Simulation summary

Formula; Space group; System; experiment; Functional; Remark; Result
ordered In₀.₅Al₀.₅P₀.₅Sb₀.₅; R3m; -; -; DFT (PBEsol); -; density of electronic states g(E) within roughly 0.4 eV on either side of the Fermi level 0.113 states/eV per atom
TaInSe₂; P3m1; neutral Ta on the Se site, cell size N_atoms = 36; -; DFT (PBEsol); -; density of electronic states g(E) within roughly 0.4 eV on either side of the Fermi level 0.384 states/eV per atom
TiTaMo₂Si₈; C222; Si-site Ga (next to 3 Mo, 5 Si, 1 Ta and 1 Ti), x_Ga = 6.25%; -; vdW-DF-cx; -; density of electronic states g(E) within roughly 0.4 eV on either side of the Fermi level 0.373 states/eV per atom
Ti8C5; R-3m; Hf substituting for Ti (3-fold site), 1 in 16; -; DFT (LDA); doubtful: the average over energy may be far from the value at the Fermi level itself, and can even change the other way; density of electronic states g(E) within roughly 0.4 eV on either side of the Fermi level 0.515 states/eV per atom
orthorhombic PtSi; Pnma; -; -; WC; -; density of electronic states g(E) within roughly 0.4 eV on either side of the Fermi level 0.243 states/eV per atom
NiSb2; Pnnm; neutral Ni vacancy, 24-atom cell; -; DFT (PBE); -; density of electronic states g(E) within roughly 0.4 eV on either side of the Fermi level 0.477 states/eV per atom
hexagonal NbSi₂; -; Nb-site Ta, x_Ta = 11.1%; -; DFT (PBE); -; density of electronic states g(E) within roughly 0.4 eV on either side of the Fermi level 0.318 states/eV per atom
Hf₂GaSb₃; P-4m2; neutral interstitial B, cell size N_atoms = 24; -; DFT (PBE); -; density of electronic states g(E) within roughly 0.4 eV on either side of the Fermi level 0.348 states/eV per atom
MoRu₃; P6₃/mmc; Mo-site vanadium, x_V = 16.7%; -; DFT (LDA); -; density of electronic states g(E) within roughly 0.4 eV on either side of the Fermi level 1.000 states/eV per atom
C11b Cr₂Al; I4/mmm; Al-site Si, x_Si = 11.1%; -; DFT (PBEsol); -; density of electronic states g(E) within roughly 0.4 eV on either side of the Fermi level 0.766 states/eV per atom
cubic Laves phase NbCo₂; -; neutral Co on the Nb site, cell size N_atoms = 24; -; DFT (PBE); -; "density of electronic states g(E) within roughly 0.4 eV on either side of the Fermi level 1.526 states/eV per atom; spin polarisation near the Fermi level -16.07 %; total spin magnetic moment of the cell 7.916 μ_B; highest spin magnetic moment among all atomic sites 1.289 μ_B"
SnWS2Te2; P3m1; -; -; DFT (r2SCAN); -; density of electronic states g(E) within roughly 0.4 eV on either side of the Fermi level 0.376 states/eV per atom
MnCoSi; Pnma; -; ordered moment = 2.6 μB (for Mn, at 4.2 K, by neutron diffraction); DFT (LDA); -; "density of electronic states g(E) within roughly 0.4 eV on either side of the Fermi level 1.016 states/eV per atom; spin polarisation near the Fermi level 1.19 %; highest spin magnetic moment among all atomic sites 1.971 μ_B"
Cd₃PbSe₄; Pm-3m; -; -; optB88-vdW; -; "density of electronic states g(E) within roughly 0.4 eV on either side of the Fermi level 0.160 states/eV per atom; Voigt–Reuss–Hill shear modulus 27.22 GPa; VRH-averaged elastic modulus E 70.12 GPa; polycrystalline Poisson's ratio ν (Hill average) 0.288; aggregate compressional wave velocity VP 3.630 km/s; S-wave velocity of the polycrystalline material 1.981 km/s"
InBSb₂; P-4m2; In-site Sn, sublattice concentration 1/8; -; revTPSS; -; density of electronic states g(E) within roughly 0.4 eV on either side of the Fermi level 0.199 states/eV per atom
Hf₅ZrN₆; C2/m; N-site Se (next to 5 Hf and 1 Zr), x_Se = 8.33%; -; revPBE; -; density of electronic states g(E) within roughly 0.4 eV on either side of the Fermi level 0.296 states/eV per atom
TiTa₇Al₂C₆; P3m1; -; -; DFT (PBEsol); -; density of electronic states g(E) within roughly 0.4 eV on either side of the Fermi level 0.247 states/eV per atom
MnP-type FeP; -; neutral interstitial N, cell size N_atoms = 32; -; DFT (PBEsol); -; "density of electronic states g(E) within roughly 0.4 eV on either side of the Fermi level 0.457 states/eV per atom; spin polarisation near the Fermi level 1.18 %; total spin magnetic moment of the cell 0.242 μ_B; highest spin magnetic moment among all atomic sites 0.463 μ_B"
ZrWS₂Se₂; P3m1; S-site Cl (next to 3 Zr), x_Cl = 25%; -; LDA (VWN); -; density of electronic states g(E) within roughly 0.4 eV on either side of the Fermi level 0.332 states/eV per atom
Cr₃Si; Pm-3n; neutral missing Si atom, cell size N_atoms = 32; -; DFT (PBEsol); -; density of electronic states g(E) within roughly 0.4 eV on either side of the Fermi level 0.675 states/eV per atom
Ti₃WSi₈; C2; -; -; DFT (PBEsol); -; density of electronic states g(E) within roughly 0.4 eV on either side of the Fermi level 0.410 states/eV per atom
LaRu₂P₂; I4/mmm; P-site Te, sublattice concentration 1/10; -; LAK; -; density of electronic states g(E) within roughly 0.4 eV on either side of the Fermi level 0.447 states/eV per atom
rammelsbergite (NiAs₂); Pnnm; -; -; DFT (LDA); -; density of electronic states g(E) within roughly 0.4 eV on either side of the Fermi level 0.343 states/eV per atom
SrCd; Pm-3m; -; -; LDA (VWN); -; density of electronic states g(E) within roughly 0.4 eV on either side of the Fermi level 0.751 states/eV per atom
Fe₂B; I4/mcm; B-site S, sublattice concentration 1/8; -; DFT (r2SCAN); -; "density of electronic states g(E) within roughly 0.4 eV on either side of the Fermi level 0.506 states/eV per atom; spin polarisation near the Fermi level -40.65 %; total spin magnetic moment of the cell 36.4 μ_B; highest spin magnetic moment among all atomic sites 2.416 μ_B"
tetragonal BaNi₂As₂; -; -; -; PW91; -; density of electronic states g(E) within roughly 0.4 eV on either side of the Fermi level 0.742 states/eV per atom
TiSSe; P3m1; neutral Se interstitial, 27-atom cell; -; DFT (LDA); -; density of electronic states g(E) within roughly 0.4 eV on either side of the Fermi level 0.402 states/eV per atom
RuCuAl₄; R-3m; Al-site Si (next to 1 Cu and 3 Ru), sublattice concentration 1/16; -; DFT (PBE); doubtful: the average over energy may be far from the value at the Fermi level itself, and can even change the other way; density of electronic states g(E) within roughly 0.4 eV on either side of the Fermi level 0.374 states/eV per atom
MoFePt₂Sn₂; R3m; Pt-site Au (next to 3 Fe, 1 Mo and 4 Sn), sublattice concentration 1/8; -; DFT (PBE); doubtful; "density of electronic states g(E) within roughly 0.4 eV on either side of the Fermi level 0.925 states/eV per atom; spin polarisation near the Fermi level -22.18 %"
Co₂NiSi₆; P-3m1; Si-site Ge (next to 3 Co, 1 Ni and 6 Si), x_Ge = 16.7%; -; DFT (PBE); -; density of electronic states g(E) within roughly 0.4 eV on either side of the Fermi level 0.265 states/eV per atom
β-MoGe₂; I4/mmm; neutral interstitial C, cell size N_atoms = 27; -; DFT (r2SCAN); -; density of electronic states g(E) within roughly 0.4 eV on either side of the Fermi level 0.238 states/eV per atom
SrYCoO₄; I4mm; Sr-site Ba, sublattice concentration 1/5; -; DFT (PBE); -; density of electronic states g(E) within roughly 0.4 eV on either side of the Fermi level 0.286 states/eV per atom